## MgBeSi₂As₄ (I4̄2m, no. 121)
r2SCAN results
net magnetization: 0.0 μB per atom

## LiBe₅NOF₁₂ (C2, no. 5), (110) slab
r²SCAN+D3 results
remark: may be polar
surface energy γ: 0.2 J m-2

## KTe₂ (Imm2, no. 44)
r2SCAN results
optical transmission window width above the lowest-energy plasmon: 0.00 eV
photon-energy span of the hyperbolic band: 2.62 eV
C* (CIE L*C*h): 1
lightness in CIE L*a*b* colour space: 80
redness (a*): 0.00
b* color value (+ yellow, − blue): 1

## Sc(C2H3O3N2)(OH)F (Cc)
HSE06 results
remark: without LO-TO splitting
highest Γ-point phonon frequency: 3656 cm-1

## K₄Ga₁₃GeSb₄P₅ (I4̄, no. 82), no spin
r2SCAN results
volume: 24 Å³/atom

## CsTaO₃ (P2₁/c, no. 14)
HSE06 results
net magnetization: 0.0 μB per atom

## Li2ZrWN4 (Pc)
r2SCAN results
mass density: 5.83 g/cc
E_hull (compound itself excluded from the hull): 3 meV per atom
cohesive energy of the solid: 5.62 eV atom⁻¹

## layered LiTiO₂ (R3̄m, no. 166)
r2SCAN results
E_form: -2.8 eV atom⁻¹

## ordered In₀.₂Al₀.₈As (I4̄m2, no. 119)
r²SCAN+rVV10 results
mass density: 4.18 g/cc
E_hull (compound itself excluded from the hull): 9 meV per atom
cohesive energy of the solid: 3.84 eV atom⁻¹

## ZnBe5Te6 (P3m1)
HSE06 results
calculated bandgap energy: 2.6 eV

## spinel ZnGa2O4 (Fd-3m), temperature: 300
Boltzmann equation in the hybrid HSE06 results
orientationally averaged κph at T = 300 K from the BTE with HSE06 force constants: 23.33 W m⁻¹ K⁻¹
smallest principal value of the lattice thermal conductivity tensor at 300 K (HSE06): 23.3 W m⁻¹ K⁻¹
κph anisotropy ratio (max/min, 300 K, HSE06-BTE): 1.00
average phonon linewidth-to-frequency ratio at 300 K from the Boltzmann transport equation with HSE06: 1.59 %
HSE06 BTE fraction of phonon thermal conductivity arising from intermode tunneling at 300 K: 3.15 %
lab value: thermal conductivity = 22.9 W/(m K) (single crystal, 295 K, 2-omega method)

## inverse perovskite Ba₃SiO
r²SCAN+rVV10 results
E_form: -1.4 eV atom⁻¹

## Rb₂Zn₂As₂Br (I4/mmm, no. 139), (105) slab
r2SCAN results
work function: 3.9 eV

## Bi₂SnTe₄ (R3̄m, no. 166), (0001) slab
r²SCAN+rVV10 results
surface energy γ: 0.1 J m-2

## Cu2ZnSnTe2Se2 (C2)
Boltzmann equation in r²SCAN+rVV10 results
ratio of coherence conductivity κc to total lattice thermal conductivity κL at 300 K (BTE with the r2SCAN functional): 1.49 %
average frequency-normalised phonon linewidth at 300 K (Boltzmann transport, r2SCAN): 1.88 %

## ZrN (P6₃/mmc, no. 194), (101̄0) slab
r2SCAN results
work function: 3.1 eV
lab value: ZrN (Fm-3m): work function = 3.9 eV

## Mg2In4Ge2AsP7 (Cm)
HSE06 results
net magnetization: 0.0 μB per atom

## Sc2RuAl (Fm-3m), (331) surface
r2SCAN results
work function: 3.4 eV

## Ba₄Zn₄Sn₁₉ (I4̄3m, no. 217)
r²SCAN+rVV10 results
shear modulus: 25 GPa
Young's modulus: 63 GPa

## Be₂SiO₄ (R3̄, no. 148), temperature: 300
r2SCAN results
c-axis lattice thermal conductivity at 300 K from the Boltzmann transport equation with r2SCAN: 80.79 W m⁻¹ K⁻¹

## FeAlN₂ (Pna2₁, no. 33)
Boltzmann equation in r²SCAN results
remark: without scattering by spins
max-to-min anisotropy ratio of the phonon thermal conductivity at 300 K from r²SCAN BTE calculations: 1.06
smallest eigenvalue of the κL tensor at 300 K (r2SCAN-BTE): 93.55 W m⁻¹ K⁻¹
average κL at 300 K (BTE, r2SCAN): 96.96 W m⁻¹ K⁻¹

## Mn₄FeAl₅Si₅ (I4mm, no. 107), double counting: fixed, bands: r2scan, kelvin: 600
r²SCAN+DMFT at 600 K with a fixed double counting, paramagnetic, with an assumed rate for phonons results
ρ_DMFT(600 K): 1318 μΩ-cm

## GdTiNbO₆ (Pna2₁, no. 33), gap: HSE06, wavelength: 193, period: 100, width: 30, height: 150
an index that was given by hand results
remark: with an index that was given by hand
wire-grid polarizer extinction ratio at 193 nm: 49.8 dB
transmission of the wire grid at 193 nm: 28 %
Re(ñ) of the film at 193 nm: 2.20
film extinction coefficient at 193 nm: 1.13

## Pd₃Si₂ (P2₁/m, no. 11), (211̄) slab
r2SCAN results
work function: 4.8 eV